Ti2CrRu (Fm-3m) by TM => total magnetic moment per atom 0.4 μB/atom
In5SiS4 (I4/m) by PBEsol => theoretical energy band gap 0.0 eV
BaMoV2O8 (P-3m1) by PET-OMat-S (machine-learned potential) => volume per atom 17 Å³ per atom
V3Mn5Co3Zn (P3m1), on the lattice of Nb3Mn5Co3Zn by r²SCAN (remark: doubtful: the cells may be in different spin or electronic states, so their differences needn't come from the stated change) => total magnetic moment per atom 0.5 μB/atom
Mg5Ni3O8 (R-3m), ↑↑ spin arrangement by HSE06 => total magnetic moment per atom 0.4 μB/atom
LaPt2Ga (P63/mmc) by BEEF-vdW (remark: doubtful) => N(E) within ~0.2 eV of EF 0.487 states/eV per atom
C22F14 (C2/m), pressurized to 4 GPa by HSE06+D3 => theoretical energy band gap 3.0 eV; vs experiment: C22F14 (P21/c): band gap = 2.5 eV (film, 10 nm)
MgCd2Zn2O5 (C2) by HSE06 => median energy of optical transitions 8.293 eV